BaSnSeO6 [No. 149] by r2SCAN+D3(BJ) -> electron effective mass 0.52 m₀
barium cobalt nickel germanide Ba6CoNi2Ge3 [No. 8] by PBEsol -> calculated electronic band gap 0.00 eV
Rh-Cd-Hg compound Rh2CdHg3 [No. 65], -3% uniaxial strain along [010] by SOGGA11 -> DOS within ~0.2 eV of E_F 0.419 states/eV per atom, strain energy per atom 4.217 meV/atom, uniaxial stress σ (positive in tension) -2.038 GPa
calcium nickel arsenide CaNi2As2 [No. 164] by r2SCAN -> volume 17.9 Å³/atom
CdAl4P4Te [R3m] by PET-OMAD-S (machine-learned potential) -> ΔE_f -0.45 eV/atom
ZnGePAs [No. 9] by HSE06 -> unit cell dimension a 7.901 Å, lattice parameter b 7.902 Å, unit-cell edge length c 6.736 Å, crystal density 4.733 g/cm^3, average distance from each atom to its closest neighbor 2.372 Å, lattice angle β of the conventional cell 125.5 degrees
strontium gold antimonide SrAuSb [No. 194] by HISS -> volume 28.1 Å³/atom [experiment: volume 27.40 Å³/atom (diffraction)]
LuScAs2O8 [No. 119] by M06-SX -> calculated electronic band gap 6.63 eV
Ga5P4As [No. 119] by r2SCAN (remark: without LO-TO splitting) -> highest optical phonon frequency at Γ 387 cm⁻¹
tungsten molybdenum carbide WMo2C3 [No. 8] by r2SCAN -> resistivity ρ at 300 K 9.8 uOhm cm
BaAg2Sn3 [P6/mmm] by PBEsol -> Hill-averaged shear modulus G_H 15.19 GPa, E_VRH 41.75 GPa, stiffness matrix element C11 69.44 GPa, stiffness matrix element C12 41.11 GPa, stiffness matrix element C13 44.25 GPa, stiffness matrix element C33 112.1 GPa
barium manganese oxide Ba3Mn2O5 [No. 71] by PBEsol (remark: not the ground state; without LO-TO splitting) -> highest optical phonon frequency at Γ 525 cm⁻¹
KHI2 [I4/mcm] by LDA -> ΔE_f -1.06 eV/atom
Na2MgSiTe4 [I-42m] by PBEsol -> calculated lowest direct band-gap energy E_dir 0.607 eV
In3AlN4 [R3m] by GFN1-xTB (tight binding) -> volume 16.1 Å³/atom
Ti-Ga-Al compound TiGa2Al [No. 119], on the lattice of ZrGa2Al by PBEsol -> resistivity ρ at 300 K 15.3 uOhm cm